DFT results

Compound	Space group	Case	Functional	Remark	Atomic volume [Å^3/atom]	expt.
trigonal PtKO₆I	P312	+1.5% biaxial strain in the (11-20) plane	MACE-MPA-0+D3(BJ) (machine-learned potential)	-	16.0	-
SiAsS	P-1	+2.4% uniaxial strain along [100]	rev-vdW-DF2	-	23.3	-
orthorhombic WV	Cmmm	-	SevenNet-0 (machine-learned potential)	-	14.9	-
monoclinic Sn₂CaSr₃O₈	Pm	-	HSE	-	14.3	-
MnNi7	Fm-3m	-0.75% biaxial strain in the (001) plane	MEAM (force field)	-	11.0	-
trigonal silicon disulfide	P3₂21	at 3 GPa	LDA	-	18.9	SiS2 (I-42d) at ambient pressure: volume 21.34 Å³/atom (diffraction)
rhombohedral Be₂KBO₃F₂	R32	-	r²SCAN	-	11.6	volume 11.78 Å³/atom (diffraction)
arsenopyrite-type iridium pernitride	-	+0.75% uniaxial strain along [100]	GAM	-	9.5	-
cubic Ni₄PdSc	F-43m	+1.5% uniaxial strain along [110]	LDA	-	12.0	-
SrAgPdSi2	I-4m2	-	HSE	-	19.3	-
orthorhombic ordered Mg₀.₇₅Cd₀.₂₅O	Imm2	-	GGA-PBEsol	-	12.2	-
trigonal strontium arsenide	P-3m1	-	HSE	doubtful: it relaxed to a cell whose proportions differ from the given one's by over 8%	33.7	-
cubic K₂CsAs	Fm-3m	-	LDA	-	31.9	-
Co2ZrGe2	I4/mmm	+1.6% biaxial strain in the (110) plane	HSE03	-	14.6	-
tetragonal MgBaAsBr	P4/nmm	-2% biaxial strain in the (110) plane	HSE	-	28.6	-
tetragonal Pt₂As	I4/mmm	-	GGA-PBEsol	-	17.0	-
Ti2TaNbC4	P4mm	-	HISS	-	10.5	-
brownmillerite In₂Sr₂O₅	-	+1% uniaxial strain along [001]	GGA-PBEsol	-	15.5	unstrained In2Sr2O5 (Ima2): volume 15.46 Å³/atom (diffraction)
tetragonal Zn₃BeTe₄	P-4m2	+1.2% biaxial strain in the (100) plane	LDA	-	26.1	-
D022 InPd₃	-	+1.5% uniaxial strain along [110]	HSE	-	16.1	-
trigonal scandium oxysulfide	P-3m1	-	LAK	-	13.9	Sc2O2S (P63/mmc): volume 13.43 Å³/atom (diffraction)
orthorhombic Au₅AgPtCd	Immm	-	TM	-	17.0	-
monoclinic Ca₃AlGa₂Si₂TaO₁₄	C2	-	GGA-PBEsol	-	12.1	-
hexagonal hafnium lead carbide	P6₃/mmc	-1.5% biaxial strain in the (0001) plane	PET-MAD-S 1.6 (machine-learned potential)	-	17.5	-
MgZnO2	Pmmn	+3% biaxial strain in the (100) plane	optB88-vdW	-	10.3	-
orthorhombic Al₆Ga₃ZrHf₂	Fmmm	+1.6% biaxial strain in the (001) plane	r2SCAN+SOC	-	17.6	-
monoclinic ZnNaLiS₂	C2/c	-	optPBE-vdW	-	22.2	-
cubic Ti₃HfCN₃	Pm-3m	-	BEEF-vdW	-	10.4	-
trigonal AlCo₂Ge₂	P-3m1	-	HSE	-	13.0	-
Hg3ZnS2Te2	Pmm2	-1.2% biaxial strain in the (001) plane	Stillinger-Weber (force field)	-	27.4	-
monoclinic SnZnS₂	C2/m	-	GGA-PBEsol	-	19.8	-
Ta4ZrNbW2Co4	Amm2	-0.75% biaxial strain in the (001) plane	r2SCAN+SOC	-	15.1	-